## OsTe2, (010) film, about 13 Å thick
MVS results
calculated smallest direct gap: 0.548 eV

## MgZn3O4 (Cmcm)
r2SCAN+rVV10 results
calculated smallest direct gap: 1.876 eV
expt.: MgZn3O4 (alloy, P63mc): band gap = 3.83 eV (film, optical absorption)

## SrMg2F6 (P-31m), (11-20) surface, 7.9 Å film
HSE06 hybrid DFT results
calculated smallest direct gap: 8.111 eV

## AgInSe2(11-20) surface (R3m, No. 160), 4.3 Å film
vdW-DF-C09 results
calculated smallest direct gap: 2.025 eV
expt.: bulk AgInSe2 (chalcopyrite, I-42d): band gap = 1.24 eV (direct)

## CsBi2F7, thin film exposing the (100) face, about 7 Å thick (on the ordered crystal's own axes), with Br for the outermost F
HSEsol results
calculated smallest direct gap: 4.393 eV

## K2Li3Br5 (C2/m), (010) surface, 8.4 Å film
r2SCAN meta-GGA results
calculated smallest direct gap: 5.017 eV

## ordered Sn0.25Ge0.75(110) surface (Pmm2, No. 25), 10.6 Å film, hydrogen-capped
HSE06 hybrid DFT results
calculated smallest direct gap: 1.485 eV

## NaAgC2 (P4/mmm, No. 123)
GW (G0W0 from r2SCAN) results
calculated smallest direct gap: 3.278 eV

## BaV2O6(010) surface (C2/m, No. 12), 3.7 Å film
HSE06 hybrid DFT results
calculated smallest direct gap: 4.312 eV

## ZrSn2S6 (P-31m, No. 162), 2D sheet, 1 layer
HISS+SOC results
calculated smallest direct gap: 2.426 eV

## Rb2K2BeAs2, thin film exposing the (11-20) face, about 8 Å thick (on the ordered crystal's own axes), with Mg for the outermost Be
HSE06 hybrid DFT results
calculated smallest direct gap: 0.791 eV

## Sr3P2(10-10) surface (P-3m1, No. 164), 17.6 Å film
HISS+SOC results
calculated smallest direct gap: 0.665 eV